{"compound": "the gas-phase dissociation MoMeF5 → MoMeF4 + F", "method": "r2SCAN-D4//ωB97X-D3(BJ)", "remark": "not checked against measurements", "bond dissociation energy D_0 [eV]": 3.64}
{"compound": "SiO2(101) (α-cristobalite, OSiMe3: 2.4 nm⁻², OH: 2.4 nm⁻²)", "system": "O atom (in a molecule with no bond to the surface; bonded to H and C; donating an H bond to O) of intact adsorbed acetylacetone (enol), coverage 0.61 per nm²", "method": "r2SCAN+rVV10", "remark": "one of several forms of this termination; at best metastable, as a reacted form is lower", "internuclear distance of the oxygen-hydrogen bond [Å]": 1.02, "internuclear distance of the oxygen-carbon bond [Å]": 1.32, "H···O hydrogen-bond length (as donor) [Å]": 1.52, "z − z(top heavy atom of the adsorbate-free surface) [Å]": 1.3}
{"compound": "180° domain wall on the (010) plane of Pca2_1 ZrO2", "system": "with the tetragonal pattern reversed and the polar layers in register, which is locally Pbca, at +1% biaxial strain across the polar axis", "method": "r2SCAN+rVV10", "remark": "not checked against measurements", "areal energy density of the domain wall [mJ/m²]": -1, "areal energy barrier for the whole domain wall to move by one step, oxygen not leaving its cation tetrahedron [mJ/m²]": 534.6, "intrinsic coercive field for rigid wall motion at 0 K, with O atoms staying within their cation tetrahedra [MV/cm]": 33, "polarisation change across the wall, with oxygen remaining in its cation tetrahedron [μC/cm²]": 99.8, "expansion normal to the domain wall [pm]": -4}
{"compound": "Ruddlesden-Popper phase Sr2TiO4", "system": "(001) film at +0.5% biaxial strain, space group I4/mmm, the ideal Ruddlesden-Popper cell's axes a ≤ b", "method": "r2SCAN+rVV10", "remark": "this method missed its lab check; r2SCAN+rVV10 missed a lab check of how strain shifts anatase's soft mode", "soft-mode frequency (E ∥ a) [cm-1]": 130, "frequency of the b-polarised soft phonon [cm-1]": 130, "frequency of the soft mode polarized along c [cm-1]": 221, "a-axis soft-mode contribution normalized to the a-axis ionic dielectric constant": 0.86, "fractional soft-mode contribution to ε_ion along b": 0.86, "soft-mode dielectric strength normalised to the sum over all polar phonons (E ∥ c)": 0.29}
{"compound": "GeCl4/β-Si3N4(0001) adsorption system with site densities of 6.0 per nm² for NH2 and 6.0 per nm² for NH", "system": "coverage 0.67 per nm², intact", "method": "RPBE-D3//r2SCAN+rVV10", "remark": "not checked against measurements; a bond of the surface opens", "adsorbate binding energy Eb (more negative = stronger binding) [eV]": -0.44}
{"compound": "reaction Cu(acac)2* → Cu(acac)* + acac* on Al-terminated θ-CuAl2(001) precovered with 1.6 CH3CH(CH2)CH3 per nm²", "system": "1.83 nm² cell, acac: acetylacetonate", "method": "r2SCAN+rVV10//rev-vdW-DF2", "remark": "the same calculation in rev-vdW-DF2 missed its lab check on clean surfaces' barriers; the surface itself rearranges; counts from the reactant's rearranged layer; no saddle, as the path falls straight to the products", "apparent activation energy along the proposed path, relative to the reactant in the gas phase [eV]": -4.48}
{"compound": "InTi2C", "space_group": "P6_3/mmc", "method": "r2SCAN + Boltzmann transport", "remark": "this method missed its lab check", "electrical resistivity due to phonon scattering at 673 K, current along a [μΩ-cm]": 23.0, "c-axis phonon-limited resistivity at 673 K [μΩ-cm]": 111, "direction-averaged phonon-limited resistivity at 673 K [μΩ-cm]": 31.3}
{"compound": "atomic H adsorbed on Ru(0001) precovered with 1.9 dmbd per nm²", "system": "1.59 nm² cell, dmbd: 2,3-dimethylbutadiene", "method": "RPBE//rev-vdW-DF2", "remark": "the same calculation in rev-vdW-DF2 missed its lab check on clean surfaces", "E_f [reference species: H2(g)] [eV]": -0.42}
{"compound": "Heusler AlZrPd2", "method": "DFT (PBEsol)", "remark": "the lattice has imaginary phonons at 295 K in one or more functionals", "lattice parameter along the a axis [Å]": 6.3841, "measured": "a = 6.394 Å (polycrystal, powder X-ray diffraction)"}
{"compound": "wurtzite AlN with La on 8.33% of the cation sites, with the dopants confined to every second basal plane", "system": "stress-free, Al44La4N48 cell", "method": "r2SCAN+rVV10", "mean Z* of Al normal to the c axis [e]": 2.58, "average Born effective charge of Al along the c axis [e]": 2.68, "mean Z* of La normal to the c axis [e]": 3.82, "average Born effective charge of La along the c axis [e]": 3.91, "mean Z* of N normal to the c axis [e]": -2.68, "average Born effective charge of N along the c axis [e]": -2.79}
{"compound": "interstitial O at the coincidence interface of C54 TiSi2(001) with Ru(0001)", "system": "one solute atom per 0.79 nm², matched at 1:3 surface cells, rotated by 29.9°, Ru strained by 2% and 1.4%, with a the shortest axis and c the longest", "method": "RPBE", "remark": "not checked against measurements; an idealized interface, with no sites tried inside the Ru", "segregation energy at the most stable site, relative to an interstitial site in bulk TiSi2 (negative = favourable) [eV]": -0.55}
{"compound": "scission of surface-bound Ti(NH)Cl into surface-bound TiCl and NH on the N/Ti termination of TiN(100)", "method": "rev-vdW-DF2", "remark": "this method puts whole depositions too far uphill", "ΔEr (each adsorbed species calculated separately) [eV]": 2.49}
{"compound": "Al", "space_group": "Fm-3m", "system": "cleavage through a sheet of interstitial H in the (111) plane, 7.26 H per nm² or 1 per 2 primitive cells of the plane, neutral cell, cut between atomic planes 2.30 Å apart", "method": "DFT (r2SCAN)", "energy per unit area to pull the two half-crystals rigidly apart by 0.25 Å [J m⁻²]": 0.110, "energy per unit area to pull the two half-crystals rigidly apart by 0.4 Å [J m⁻²]": 0.236, "energy per unit area to pull the two half-crystals rigidly apart by 0.45 Å [J m⁻²]": 0.279, "energy per unit area to pull the two half-crystals rigidly apart by 0.65 Å [J m⁻²]": 0.441, "energy per unit area to pull the two half-crystals rigidly apart by 0.9 Å [J m⁻²]": 0.607, "energy per unit area to pull the two half-crystals rigidly apart by 1.4 Å [J m⁻²]": 0.852}
{"compound": "aqueous HCl etch reaction that breaks the Ga-O bond of [Ga(OH)3-OSi(OH)3]⁻ (Ga-silicate model cluster)", "system": "3 further explicit waters, etchant at 1 mol/L, its parts already together, an alternative to the lowest path found, a path on which the metal first binds the new group", "method": "PBE0-D3(BJ)/SMD//B3LYP-D4", "remark": "this method missed its lab check; the vibrations don't confirm a saddle; the metal has fewer neighbors than in many solids, so may react far more easily than its film; the metal may hold too few waters; ωB97M-V's barriers on metals are below measured ones; forms with a further bridge, which can be much lower, were left out", "Gibbs energy of activation at 25 °C taken as the largest increase from the reactants or any preceding minimum [kJ mol⁻¹]": 55.9}
{"compound": "tetragonal tin(II) oxide", "system": "point defect Au(Sn)", "method": "DD-RSH-CAM", "remark": "an unsure finite-size correction; spin-orbit coupling matters here, and is left out; less sure for a partly filled d or f shell; a charge may not be stable; the host's gap may be too wide; a less sure level; this method missed its lab check", "(1-/2-) double acceptor level above the valence band [eV]": 0.49, "(1-/2-) double acceptor level below the conduction band [eV]": 0.01}
{"compound": "ZrO2 (polar orthorhombic, Pca2_1) co-doped with Y on 3.12% and Ga on 3.12% of cation sites, with charge-compensating vacancies on 1.56% of the O sublattice", "system": "stress-free, one quasi-random Zr30YGaO63 cell, uniform polarization reversal with the polar and spacer layers swapping roles", "method": "r2SCAN+rVV10", "remark": "this method missed its lab check; real films switch at far lower fields", "ideal coercive field from the steepest point of the switching energy profile, forward [MV/cm]": 6.9, "intrinsic Ec from the steepest slope of the path (backward) [MV/cm]": 5.6}